compound	symmetry	system	functional	result	observed
Na2AgHgF7	#74	-	HSE06	magnetic moment 0.0 μB/atom	-
LiFeF4	#60	-	HSE06	volume 10 Å³/atom	-
Li3Fe3Sb2O12	#1	-	r²SCAN	largest atomic moment 3.86 μB; magnetisation 0.00 T; lead of parallel spins over the best other order -8 meV per magnetic atom	-
Cs3CuPb2Ge2	#59	-	r2SCAN+rVV10	magnetic moment 0.0 μB/atom	-
UO2Cl	#65	-	r2SCAN+rVV10	shear modulus 22 GPa; Young's modulus 60 GPa	-
lithium dihydrogen phosphate	#21	-	r2SCAN+D4	magnetic moment 0.0 μB/atom	-
Ag2XeF6	#64	-	r²SCAN	volume 17 Å³/atom	-
K3SrTlSn3	#2	-	r²SCAN	volume 38 Å³/atom	-
MgCd3(CO3)4	#148	-	HSE06	theoretical least direct gap 5.96 eV	-
NpNi2Si2	#139	-	r²SCAN	density 9.06 g/cm³; energy above competing phases 17 meV/atom; cohesive energy 5.32 eV/atom; states at Fermi level 0.83 per eV per atom	-
calcium titanate	#148	-	G0W0@r2SCAN	theoretical excess of the least direct gap over the band gap by G0W0, before the exciton 0.00 eV	-
RbMn2Zn2As3	#99	-	r2SCAN+rVV10	magnetic moment 0.0 μB/atom	-
aluminum arsenide	-	start: r²SCAN	G0W0@r2SCAN	least direct gap by G0W0 from r2SCAN 3.29 eV; excess of the least direct gap over the band gap by G0W0 from r2SCAN 0.78 eV	smallest direct gap 2.9 eV (zinc blende, photoresponse of surface barrier contact)
Ba4CaPtCd2	#69	-	r²SCAN	formation energy -0.4 eV/atom	-
Ag2AuIn4Pb2	#139	-	r²SCAN	volume 26 Å³/atom	-
TlAg2AsS4	#23	-	r2SCAN+rVV10	density 5.61 g/cm³; energy above competing phases 2 meV/atom; cohesive energy 3.23 eV/atom	-
AgBiS2	R-3m	-	r2SCAN+rVV10	density 7.23 g/cm³; energy above competing phases -3 meV/atom; cohesive energy 3.30 eV/atom	AgBiS2 (matildite, P-3m1): density 6.9 g/cm³ (measured density)
Sr2LaCl7	#11	-	r2SCAN+rVV10	volume 31 Å³/atom	-
CoF3	C2221	-	r2SCAN+U	formation energy -2.1 eV/atom	CoF3 (R-3c): formation enthalpy -790 kJ/mol (298 K)
strontium metavanadate	#36	non-spin-polarized	r2SCAN+rVV10	density 4.31 g/cm³; cohesive energy 6.04 eV/atom	-
CsLuTe2	I4/mcm	-	r2SCAN+rVV10	magnetic moment 0.0 μB/atom	-
La2C2Te	#12	-	r²SCAN	density of C p states at the Fermi level 0.097 per eV per atom of any kind	-
Cs2Pd3Se4	#166	-	r²SCAN	density 5.35 g/cm³; cohesive energy 3.51 eV/atom	-
Tl3Mn2As2F13	#12	-	r2SCAN+U	formation energy -2.4 eV/atom	-